Simulation summary

With rVV10, we obtain for the zinc tungsten oxide ZnWO4 (space group C2/c) a volume of 12 Å³ per atom. Measurements on ZnWO4 (P2/c) find a volume of 11.03 Å³/atom (diffraction).